First-principles data

GFN1-xTB (tight binding) predicts that Pb2Si6C7Ge (space group P3m1) (biaxial ε∥ = -2.4%, (0001) plane) has a mean atomic volume of 13.8 Å³ per atom.
PBE+D3(BJ) predicts that WTe2 (space group Pmn21) has a mean atomic volume of 24.7 Å³ per atom.
Experiment gives In2CuO4 (I4/mmm) a volume of 13.51 Å³/atom (diffraction). MACE-MPA-0 (machine-learned potential) predicts that In2CuO4 (space group I4/mmm) has a mean atomic volume of 11.9 Å³ per atom.
DFT-LDA predicts that TiGeSi2O8 (space group Immm) (biaxial ε∥ = +1%, (100) plane) has a hole effective mass mh* harmonically averaged over directions of 1.551 m₀.
vdW-DF-cx predicts that Lu2CH2 (space group I-4m2) has a mean atomic volume of 19.4 Å³ per atom.
DFT-LDA predicts that Ge2BiSbTe5 (space group R3m) (biaxial ε∥ = -0.5%, (0001) plane) has a strain energy per atom of 0.396 meV per atom and an average in-plane stress (tensile positive) of -0.434 GPa.
DFT (PBEsol) predicts that ordered Ba0.5Sr0.5ZrO3 (space group R3m) has a mean atomic volume of 14.5 Å³ per atom.
DFT (PBEsol) gives W2MoO9 (space group Cmmm) (-2% biaxial strain in the (001) plane) an a of 7.259 Å, a b lattice parameter of 12.54 Å, a unit cell dimension c of 3.811 Å, a mass density of 5.816 g/cm³, an average nearest-neighbor distance of 1.881 Å and a distance from oxygen to the closest atom in its first coordination shell of 1.868 Å.
SevenNet-l3i5 (machine-learned potential) gives KTlBr2 (space group P-3m1) a polycrystalline shear modulus in the Voigt-Reuss-Hill approximation of 6.35 GPa, a Young's modulus (Voigt–Reuss–Hill average) of 16.75 GPa, a C11 of 21.31 GPa, a C12 of 11.69 GPa, a C13 of 11.74 GPa and a C33 of 26.18 GPa.
PBE+U predicts that Sr3HfCr2O9 (space group C2/m) has a mean atomic volume of 12.4 Å³ per atom.
PBE+D3(BJ) predicts that InGa3Te4 (space group P3m1) has a minimum optical phonon frequency ω_min at the Γ point (imaginary modes negative) of 18.56 cm-1.
PBE+D3 gives Cu2AsBr (space group R3m) a minimum optical phonon frequency ω_min at the Γ point (imaginary modes negative) of 45.20 cm-1.
r2SCAN meta-GGA predicts that K5PS4Cl2 (space group Amm2) has a mean atomic volume of 30.7 Å³ per atom.
In the lab, unstrained KF (Fm-3m) shows an optical gap of 9.8 eV (lowest absorption peak). r2SCAN meta-GGA gives KF (space group Fm-3m) ((001)-plane biaxial strain: +2.4%, cell clamped out of plane) a computed band-gap energy of 6.64 eV.
DFT (PBEsol) predicts that GeBiGaSe4 (space group I-4m2) (remark: doubtful: it includes the strain energy of another functional's geometry) has a heat of formation of -0.20 eV/atom.
PET-OMat-S (machine-learned potential) gives Ni3Pd (space group Pm-3m) (keeping the PdPt3 lattice) a longitudinal sound velocity vl (polycrystalline) of 2.865 km s⁻¹, a polycrystalline transverse sound velocity of 1.911 km s⁻¹ and a Debye temperature from elastic wave velocities of 249.4 K.